Within r²SCANh, GaN in P4_2/mnm, tetragonal is found to have a calculated minimum direct band gap of 3.047 eV. When GaN (P63mc) is measured, the band gap is 3.5 eV (bulk). MgB2C2 in Pnnm (+3.6% shear strain between [010] and [001]) was studied in TASK, where its calculated minimum direct band gap equals 2.420 eV. Within HSE, SnSe2 in R-3m, rhombohedral (under an applied pressure of 4.5 GPa) is found to have a calculated minimum direct band gap of 0.796 eV. As measured, SnSe2 (P-3m1) at ambient pressure has a smallest direct gap of 1.62 eV (optical measurement). ordered ZnSn0.5Si0.5N2 in I-4, tetragonal was studied in DFT-LDA, where its calculated minimum direct band gap equals 1.589 eV. ordered Mg0.5Hg0.5S0.75Se0.25 in R3m, rhombohedral (-3% (11-20) biaxial strain) was studied in GGA-PBEsol (remark: doubtful: the gap is so narrow that the bands may be crossed or inverted), where its calculated minimum direct band gap equals 0.138 eV. Within HSE, MgCd2S2Te in P3m1, trigonal is found to have a calculated minimum direct band gap of 1.012 eV. Within N12, ordered KCuSe0.25S0.75 in Imm2, orthorhombic (-1.2% (010) biaxial strain) is found to have a calculated minimum direct band gap of 0.597 eV. ordered Mg0.5Cd0.25Zn0.25O in P3m1, trigonal was studied in r²SCAN, where its calculated minimum direct band gap equals 1.471 eV. Within HSE, MgTe in F-43m (+0.8% biaxial strain in the (001) plane) is found to have a calculated minimum direct band gap of 3.201 eV. When unstrained MgTe (F-43m) is measured, the band gap is 3.6 eV. Within r²SCAN, Ag2HPS4 in P1, triclinic is found to have a calculated minimum direct band gap of 2.232 eV. Within QSGW, CsLi2As in R-3m, rhombohedral is found to have a calculated minimum direct band gap of 1.941 eV. Within HSE, Sc2SrSnO6 in R3 is found to have a calculated minimum direct band gap of 5.077 eV. ordered GaP0.6As0.2Sb0.2 in R3m, rhombohedral was studied in HSE, where its calculated minimum direct band gap equals 0.605 eV and its harmonic mean of the directional hole effective masses equals 0.202 m0. Within DFT-LDA, wurtzite MgSe (-4.5% (10-10) biaxial strain) is found to have a calculated minimum direct band gap of 2.318 eV. Experimentally, unstrained MgSe (zincblende, F-43m) has a band gap of 4.0 eV. Within DD-RSH-CAM, ordered Ga0.25Al0.75N in P-43m, cubic (under an applied pressure of 20 GPa) is found to have a calculated minimum direct band gap of 5.582 eV. Measurements on Ga0.25Al0.75N (alloy, wurtzite, P63mc) find a band gap of 5.25 eV (film, 300 K, deep-UV photoluminescence). Within TPSSh, Li2HfWO6 in R-3, rhombohedral is found to have a calculated minimum direct band gap of 3.966 eV.